Calculated properties

Ti2VMo2 (R-3m) | PBEsol+DMFT | largest persistent d-electron local moment in the paramagnet 0.243 Bohr magnetons | maximum equal-time d-shell moment 1.909 Bohr magnetons | quasiparticle mass enhancement 1.196
NiO (P3m1) | DFT (PBEsol) | cell volume per atom 10.6 Å3/atom [measured: NiO (Fm-3m): volume = 9.11 Å³/atom (diffraction)]
monoclinic YSc3O8 (Cm), +1.6% biaxial (010) strain at constant perpendicular cell length | r²SCAN0 | calculated E_g 6.30 eV
trigonal CaMg2N2O8 (P-3) | MACE-MPA-0 (machine-learned potential) | polycrystalline shear modulus in the Voigt-Reuss-Hill approximation 22.71 GPa | VRH Young's modulus 61.60 GPa | c11 105.2 GPa | c12 50.33 GPa | c13 51.48 GPa | c33 129.2 GPa
orthorhombic copper antimony ditelluride (CuSbTe2) (Pnma) | DFT (r2SCAN) (remark: doubtful) | CBM effective mass 0.34 mₑ
ZnBeSe2 (I-42d), +3% shear strain between [110] and [001] | PBEsol+D3 | calculated direct band gap 2.424 eV
rhombohedral GaAl2B2Sb5 (R3m) | DFT (r2SCAN) | lowest optical-branch frequency at the BZ center (negative for an imaginary mode) 40.02 cm⁻¹
orthorhombic Nb4MoSi (Cmmm) | hybrid DFT (HSE06) | calculated E_g 0.00 eV
orthorhombic AuSn2 (Pnnm), +4.5% (010) biaxial strain | hybrid DFT (HSE06) (remark: doubtful) | strain energy 28.30 meV atom⁻¹
MgZn3S2Se2 (R3m), +1% uniaxial strain along [0001] | BEEF-vdW | cell volume per atom 23.1 Å3/atom
tetragonal TaAg2Cu3 (P4mm) | optB88-vdW | cell volume per atom 15.2 Å3/atom
Na2LiAc3Sb3H3 (R32) | DFT (PBEsol) | formation energy from the elements -0.75 eV atom⁻¹
cubic ReSSe (F-43m) | rev-vdW-DF2 | orientationally averaged effective hole mass (harmonic average) 0.528 mₑ | ω_max(Γ) of the simulation cell 463.1 cm⁻¹
tetragonal indium monosulfide (InS) (I4/mmm) | r²SCAN+D3(BJ) | relative energy vs. the Pnnm polymorph 26.58 meV atom⁻¹
rhombohedral Hg7S2Se2Te3 (R3m) | DFT (r2SCAN) | cell volume per atom 31.0 Å3/atom
orthorhombic perovskite lanthanum yttrium oxide | DD-RSH-CAM+SOC | calculated direct band gap 7.717 eV